DFT results

## α-Fe
GGA-PBE results
volume: 11.4 Å³ per atom
expt.: volume = 11.76 Å³/atom (298 K, diffraction)